Experiment gives unstrained SiC (β (cubic, 3C), F-43m) a band gap of 2.3 eV.
Q: What does DFT-PBE give for 3C-SiC (F-43m) (+1.5% biaxial strain in the (001) plane)?
A: The computed band gap is 1.11 eV.

As measured, unstrained Si3N4 (P31c) has an optical gap of 5.6 eV (powder, diffuse reflectance edge).
Task: estimate the DFT-PBE result for α-Si3N4 (P31c) (-0.5% biaxial strain in the (10-10) plane).
Answer: computed band gap 4.70 eV

Task: estimate the optB88-vdW result for ThCo3 (R-3m) (+1% biaxial strain in the (0001) plane).
Answer: computed band gap 0.00 eV

Q: What does HSE06@PBE give for rhombohedral Cs4HfPbCl12 (R-3m)?
A: The computed band gap is 2.87 eV.

Experimentally, In0.5Ga1.5O3 (alloy, monoclinic beta-Ga2O3 type (dominant), C2/m) has a band gap of 4.55 eV (film).
Q: What does DFT-PBEsol give for InGa3O6 (R3) (+3% biaxial strain in the (0001) plane)?
A: The computed band gap is 1.89 eV.

In experiments on SnO2 (P42/mnm), the band gap is 3.6 eV (n-type).
Task: estimate the HSE06@PBE result for rutile tin dioxide (+1.2% biaxial strain in the (110) plane).
Answer: computed band gap 2.10 eV

Q: What does DFT-r2SCAN give for trigonal zinc silicon nitride (ZnSiN2) (P3m1) (-0.8% uniaxial strain along [1-100])?
A: The computed band gap is 1.13 eV.

In experiments on InP (P63mc), the band gap is 1.42 eV (nanostructure, 300 K, photoluminescence).
Q: What does DFT-HSE06 give for wurtzite indium phosphide (P63mc)?
A: The computed band gap is 1.30 eV.

Task: estimate the DFT-HSE06 result for orthorhombic Ga5N2As3 (Imm2) (at 12 GPa).
Answer: computed band gap 0.00 eV

As measured, CsBr (Pm-3m) has a band gap of 7.3 eV (CsCl type, mostly low-temperature values).
Task: estimate the DFT-PBE result for CsCl-type cesium bromide (Pm-3m).
Answer: computed band gap 4.65 eV

As measured, Ga0.5Al1.5O3 (alloy, R-3c) has a band gap of 7.88 eV (film, XPS energy-loss onset).
Task: estimate the DFT-HSE06 result for rhombohedral ordered Ga0.5Al1.5O3 (R3).
Answer: computed band gap 6.40 eV

Q: What does LAK give for monoclinic Fe2CoCu (P2/m) (+3.6% biaxial strain in the (001) plane, other dimensions held)?
A: The computed band gap is 0.00 eV.

When NaBiS2 (alloy, Fm-3m) is measured, the band gap is 1.4 eV (nanostructure, optical absorption).
Q: What does DFT-r2SCAN give for rhombohedral sodium bismuth sulfide (NaBiS2) (R-3m) (+3% uniaxial strain along [11-20])?
A: The computed band gap is 1.60 eV.

Task: estimate the PBE+D3(BJ) result for WMoS3Se (P3m1) (+1.6% biaxial strain in the (0001) plane, other dimensions held).
Answer: computed band gap 0.44 eV

Task: estimate the rev-vdW-DF2 result for rhombohedral Pb4C3Ge (R3m).
Answer: computed band gap 0.00 eV

Task: estimate the DFT (LDA) result for rhombohedral YSc2Ga2N5 (R-3m) (on the lattice of YSc2In2N5).
Answer: computed band gap 0.97 eV